DFT results

* trigonal TiNb2MoN4 (P3m1, no. 156), +1% biaxial strain in the (11-20) plane, other dimensions held: PBEsol average DOS within approximately ±0.2 eV of the Fermi level 0.376 states/eV per atom, E(ε) − E(0) 5.499 meV atom⁻¹, average in-plane normal stress (+ tensile, − compressive) 8.174 GPa
* orthorhombic AgFeO2 (Cmcm, no. 63), +2% uniaxial strain along [100]: PBE (remark: doubtful: the gap is so narrow that the bands may be crossed or inverted) theoretical band gap E_g 0.03 eV [expt.: unstrained AgFeO2 (3-layer polytype, R-3m): optical gap = 1.82 eV (powder, diffuse reflectance)]